Computed values

With GGA-PBEsol, we obtain for ordered Zr₀.₅Ti₀.₅O₂ [R-3m, No. 166] a volume of 9.9 Å³/atom.
Calculations on MgZnO2 [Cm] (+1% biaxial strain in the (010) plane) with GGA-PBEsol yield a volume of 12.0 Å³/atom.
Calculations on Fe₂Ni₅ [C2/m, No. 12] with MEAM (force field) yield a volume of 11.3 Å³/atom.
Calculations on Ca₂PdO₃ [Immm, No. 71] with MACE-MPA-0 (machine-learned potential) yield a volume of 13.5 Å³/atom.
Calculations on L12 FePd3 [Pm-3m] with GGA-PBE yield a volume of 14.7 Å³/atom.
With PBE+D3(BJ), we obtain for Sb₂Se₂Te [R-3m, No. 166] ((0001)-plane biaxial strain: +2%) a volume of 28.3 Å³/atom. As measured, unstrained Sb2Se2Te (R3m) has a volume of 28.79 Å³/atom (diffraction).
Calculations on TaN [P6₃/mmc, No. 194] with LDA yield a volume of 10.3 Å³/atom. Experimentally, it has a volume of 9.89 Å³/atom (diffraction).
With MACE-MPA-0+D3(BJ) (machine-learned potential), we obtain for Li₂SbTaO₆ [R3, No. 146] a volume of 11.2 Å³/atom.
Calculations on Na₄Ag₂Co₃O₆ [C2/c, No. 15] with PBE+U yield a volume of 13.4 Å³/atom.
With LDA, we obtain for SnPbS2 [P4/mmm] a volume of 24.2 Å³/atom.
With MACE-MPA-0 (machine-learned potential), we obtain for Ba₂SnTiO₆ [P4/mmm, No. 123] a volume of 13.8 Å³/atom.
With MACE-MPA-0 (machine-learned potential), we obtain for ScP [P6₃/mmc, No. 194] a volume of 22.9 Å³/atom. Measurements on ScP (Fm-3m) find a volume of 18.74 Å³/atom (diffraction).
With PET-MAD-S 1.6 (machine-learned potential), we obtain for inverse perovskite La₃InN ((001)-plane biaxial strain: +2.4%) a volume of 27.5 Å³/atom. In experiments on unstrained La3InN (Pm-3m), the volume is 26.96 Å³/atom (diffraction).
Calculations on Co₂PtNi [P4/mmm, No. 123] with SevenNet-l3i5 (machine-learned potential) yield a volume of 12.2 Å³/atom.
Calculations on CsCuI3 [P63/mmc] with GGA-PBE yield a volume of 39.8 Å³/atom.
With GGA-PBE, we obtain for bcc Li a volume of 20.3 Å³/atom. In the lab, it shows a volume of 21.63 Å³/atom (293 K, diffraction).
Calculations on RbCuScN₂ [P-4m2, No. 115] (+1% uniaxial deformation along [100]) with SevenNet-l3i5 (machine-learned potential) yield a volume of 19.2 Å³/atom.
Calculations on LaScBiAlO₆ [R3, No. 146] (-2.4% uniaxial deformation along [1-100]) with GGA-PBE yield a volume of 13.3 Å³/atom.
With GGA-PBE, we obtain for CuGaW₂O₈ [P2, No. 3] a volume of 11.1 Å³/atom.
With PET-OMat-S (machine-learned potential), we obtain for W₂AlN [P6₃/mmc, No. 194] ((11-20)-plane biaxial strain: -3%) a volume of 12.6 Å³/atom.
Calculations on CaSO₄ [F-43m, No. 216] with WC yield a volume of 25.4 Å³/atom. When CaSO4 (Cmcm) is measured, the volume is 12.73 Å³/atom (diffraction).
Calculations on ordered Ge₀.₂₅Si₀.₇₅ [Pmn2₁, No. 31] ((001)-plane biaxial strain: -0.75%) with MACE-MPA-0 (machine-learned potential) yield a volume of 20.9 Å³/atom.
Calculations on KPdIn [F-43m] (at 1.5 GPa) with MS2 yield a volume of 26.5 Å³/atom.
With GGA-PBE, we obtain for wurtzite GaAs [P63mc] a volume of 24.2 Å³/atom. Measurements on GaAs (F-43m) find a volume of 22.59 Å³/atom (diffraction).